Computed values

According to r2SCAN+rVV10, rhombohedral Pt<sub>2</sub>CsTe<sub>3</sub> [#166] has an energy of formation of -0.68 eV per atom.

At the r2SCAN+U level, the (10-14) surface of InCr(BO3)2 [R-3] shows an ionization potential of 6.73 eV.

At the r2SCAN+rVV10 level, tetragonal ordered Ta<sub>2</sub>Se<sub>0.5</sub>S<sub>0.5</sub> [#99] shows a net moment of 0.00 μB per atom.

At the DFT (r2SCAN) level, the (110) surface plane of orthorhombic FeTaAs [#62] shows a work function of 4.68 eV.

At the r2SCAN+rVV10 level, stannite GaZn<sub>2</sub>CuSe<sub>4</sub> shows a computed band gap of 1.04 eV.

According to Boltzmann equation in r2SCAN, chalcopyrite CuGaTe2 [I-42d] has a share of the lattice thermal conductivity that is tunnelling between modes at 300 K by the Boltzmann equation in r2SCAN of 1.25 %, a ratio of the best direction's lattice thermal conductivity to the worst's at 300 K by the Boltzmann equation in r2SCAN of 1.00, a lattice thermal conductivity in r2SCAN at 300 K in the worst direction of 11.7 W/(m K), a mean width of the phonons, as a share of their frequency, at 300 K by the Boltzmann equation in r2SCAN of 1.01 % and a mean lattice thermal conductivity at 300 K by the Boltzmann equation in r2SCAN of 11.75 W/(m K). Measurements on it find a thermal conductivity of 6.7 W/(m K) (300 K, less the electrons' part, lattice part).

According to r2SCAN0, Mg2CdO3 [Immm] has a computed least direct gap of 5.54 eV, a density of 5.52 g/cm³ and an energy above competing phases of 88 meV/atom.

At the hybrid DFT (HSE06) level, AgZnGaTe3 [I-42d] (temperature: 300, grain: 20) shows a lattice thermal conductivity in its best direction at 300 K by the Boltzmann equation in HSE06 of 3.21 W/(m K), a mean lattice thermal conductivity with one isotope of each element at 300 K by the Boltzmann equation in HSE06 of 3.01 W/(m K), a share of the heat-carrying phonons' scattering that is by four-phonon collisions at 300 K by the Boltzmann equation in HSE06 of 17.4 %, a free path beyond which half of the heat is carried at 300 K by the Boltzmann equation in HSE06 of 165.5 nm, a lattice thermal conductivity along a at 300 K by the Boltzmann equation in HSE06 of 3.21 W/(m K) and a lattice thermal conductivity along b at 300 K by the Boltzmann equation in HSE06 of 3.21 W/(m K).

At the r2SCAN+D4 level, trigonal SiAs<sub>4</sub>Se<sub>4</sub> [#164] shows a bulk modulus of 36 GPa.

According to Meep, on r2SCAN, hexagonal InPtPr [#189] (gap: HSE06) has a mask's difference in best focus between two pitches of 11.2 nm and a contrast of the mask's dense lines of 94.0 %.

At the DFT (r2SCAN) level, ZrTi2O [Cmmm] shows a shear modulus of 97 GPa and a Young's modulus of 241 GPa.

According to Meep, on r2SCAN+U with the gap of HSE06, orthorhombic VMnLiO<sub>4</sub> [#63] (gap: HSE06, wavelength: 193, period: 100, width: 30, height: 200) has a wire-grid extinction ratio at 193 nm of 41.3 dB and a wire-grid transmittance at 193 nm of 21 %.

At the hybrid DFT (HSE06) level, K4BeAs2 [R-3m] shows a lattice thermal conductivity in its best direction at 300 K by the Boltzmann equation in HSE06 of 1.17 W/(m K).

According to DFT (r2SCAN), the (111) surface plane of orthorhombic SnCu<sub>2</sub>Th<sub>2</sub> [#65] has a work function of 3.57 eV.

According to r2SCANh, of the electrons alone, at long wavelengths, perovskite SnCaO<sub>3</sub> has a birefringence of 0.009 and a refractive index of 1.935.

According to r2SCAN+rVV10, cubic NbYSr<sub>2</sub>O<sub>6</sub> [#225] has a density of 5.22 g/cm³, an energy above competing phases of 73 meV/atom and a cohesive energy of 6.59 eV/atom.